DFT results

[DFT (r2SCAN)] LiSn (space group Imma): atomic volume = 21 Å3/atom [experiment: LiSn (P2/m): volume 20.53 Å³/atom (diffraction)]
[DFT (r2SCAN)] CaMg4GeSi2 (space group P4/mmm): atomic volume = 21 Å3/atom
[hybrid DFT (HSE06)] tetragonal Ba2PoO4 (space group I4/mmm): atomic volume = 19 Å3/atom
[DFT (r2SCAN)] Hf3TiO8 (space group P2): atomic volume = 12 Å3/atom
[r2SCAN+rVV10] RbAgTe (space group Pnma): atomic volume = 35 Å3/atom
[DFT (r2SCAN)] monoclinic K2Na3NpO6 (space group C2/m): atomic volume = 16 Å3/atom
[DFT (r2SCAN)] tetragonal ScMgSn (space group I4/mmm): atomic volume = 23 Å3/atom
[r2SCAN+rVV10] cubic LiBaCl3 (space group Pm-3m): atomic volume = 23 Å3/atom
[DFT (r2SCAN)] Ba2PbTiO6 (space group Fm-3m): atomic volume = 14 Å3/atom
[DFT (r2SCAN)] orthorhombic TlCuTe (space group Pnma): atomic volume = 28 Å3/atom
[DFT (r2SCAN)] rhombohedral Li5H4F (space group R3m): atomic volume = 10 Å3/atom
[DFT (r2SCAN)] tetragonal Ba2SeO5 (space group I4mm): atomic volume = 17 Å3/atom
[DFT (PBE)] ThRuC (space group P42/mmc): atomic volume = 18 Å3/atom
[DFT (r2SCAN)] CsZn4GeAs2 (space group P4/mmm): atomic volume = 23 Å3/atom
[DFT (PBEsol)] hexagonal YMgRh4 (space group P63mc): atomic volume = 16 Å3/atom
[rev-vdW-DF2] orthorhombic NaNb2O4Br3 (space group Cmm2): atomic volume = 22 Å3/atom